Simulation summary

- SrZn2As2 (I4/mmm, No. 139): r2SCAN computed Eg (direct) 0.844 eV
- Zn2Ga2Sn2Sb5As (C2): r2SCAN+SOC DOS within ~0.4 eV of EF 0.079 states/eV per atom
- ZrNbAl4 (F-43m, No. 216): SCAN+rVV10 E_form -0.45 eV per atom
- AlB2As2Sb (P3m1, No. 156): LDA computed electronic band gap 0.48 eV
- GaAl2N3 (P6_3mc, No. 186), under biaxial strain of +0.5% in the (0001) plane: PBEsol volume per atom 10.8 Å³/atom
- HfZr4S3Se7 (P3m1, No. 156), uniaxially strained by +3% along [11-20], zero transverse strain: r2SCAN+D3(BJ) E_strain 8.357 meV/atom, σ_uniaxial (tensile > 0) 3.520 GPa
- GaAl4As3Bi2 (R3m), on the lattice of GaAl4As3Sb2: LDA (remark: doubtful: the gap is so narrow that the bands may be crossed or inverted) computed electronic band gap 0.02 eV
- Ti6VMoC4 (R3m, No. 160): HSE06 computed electronic band gap 0.00 eV
- TeP2O6F2 (P-3), +1% biaxial strain in the (0001) plane: HSE06+D3 lowest optical-branch frequency at the BZ center (negative for an imaginary mode) 38.60 cm⁻¹
- PdFeOTe (P4/nmm, No. 129), at 4.5 GPa: N12-SX max. atomic spin moment ms 3.329 Bohr magnetons
- HfTiSe4 (P2/m, No. 10), under biaxial strain of +1% in the (100) plane: r2SCAN+D3(BJ) E_strain 2.027 meV/atom, ⟨σ∥⟩ (tension positive) 1.398 GPa
- NbW3Ti2C3 (P3m1, No. 156): PBEsol elastic constant C33 476.3 GPa, elastic constant C44 110.8 GPa, ν (Hill average) 0.279, longitudinal sound speed in the polycrystalline material 6.210 km s⁻¹, S-wave velocity of the polycrystalline material 3.441 km s⁻¹, Debye temperature from elastic constants 490.6 K
- BaCaOS (P6_3mc, No. 186): LDA E_form -2.59 eV per atom
- NbV4Ge (Cmmm, No. 65): r2SCAN volume per atom 14.3 Å³/atom
- Sb2Al3P5 (I-4m2), at 3 GPa: r2SCAN lowest optical-branch frequency at the BZ center (negative for an imaginary mode) -51.90 cm⁻¹
- CdAgPO4 (I-4): r2SCAN+D3(BJ) static εr 7.6
- LiPd2Ni9 (P-3m1, No. 164): LDA (VWN) DOS within ~0.4 eV of EF 1.437 states/eV per atom, spin polarization near EF -52.15 %, max. atomic spin moment ms 0.613 Bohr magnetons
- ZrAg5Sb (P4/mmm): HSE06 (remark: without LO-TO splitting) highest-frequency Γ mode without LO–TO splitting 168 cm⁻¹
- α-Li2O, under biaxial strain of -4.5% in the (110) plane: WC computed Eg (direct) 5.513 eV
- Zn4SiGeO8 (F-43m, No. 216): r2SCAN lowest optical-branch frequency at the BZ center (negative for an imaginary mode) 98.32 cm⁻¹, relative permittivity εr (electronic contribution, averaged over directions) 3.872, n_avg (long-wavelength limit, mean over directions) 1.968, birefringence (ne − no) 0.000
- InBiTe2 (R3m): r2SCAN computed Eg (direct) 0.576 eV
- TiVMoCo (F-43m, No. 216): PBEsol DOS within ~0.2 eV of EF 0.652 states/eV per atom, ⟨vF⟩ 2.476 10⁵ m/s, modulus of rigidity (Hill average) 99.97 GPa, Hill-averaged Young's modulus 259.9 GPa, elastic constant C11 401.1 GPa, elastic constant C12 124.2 GPa
- MnFe3 (P6_3/mmc, No. 194): PBEsol (remark: doubtful) DOS within ~0.2 eV of EF 0.941 states/eV per atom, spin polarization near EF -19.67 %, max. atomic spin moment ms 1.084 Bohr magnetons
- LiMg2GaS4 (I-42m): PBEsol (remark: without LO-TO splitting) highest-frequency Γ mode without LO–TO splitting 353 cm⁻¹
- Tl2SnTe (I-42d, No. 122): SevenNet-0 (machine-learned potential) (remark: without LO-TO splitting) highest-frequency Γ mode without LO–TO splitting 128 cm⁻¹
- Cu3AuInSn (P3m1, No. 156): PBEsol (remark: without LO-TO splitting) highest-frequency Γ mode without LO–TO splitting 175 cm⁻¹
- CuNbO3 (R-3, No. 148): r2SCAN volume per atom 11.4 Å³/atom [expt.: CuNbO3 (C2/m): volume = 13.54 Å³/atom (diffraction)]
- GaAlNAs (Cc, No. 9), lattice fixed to that of GaAlNP: evGW0@r2SCAN computed electronic band gap 2.17 eV
- Ti2CoGa (F-43m): MS2 (remark: doubtful: it includes the strain energy of another functional's geometry) E_form -0.32 eV per atom
- NbAsS (Immm, No. 71), uniaxially strained by +3% along [001], zero transverse strain: PBEsol (remark: without LO-TO splitting) highest-frequency Γ mode without LO–TO splitting 306 cm⁻¹
- HfZr3S3Se5 (P3m1, No. 156): r2SCAN+D3(BJ) bulk modulus B0 36 GPa
- SrMg2N2 (P-3m1, No. 164): HSEsol computed Eg (direct) 2.858 eV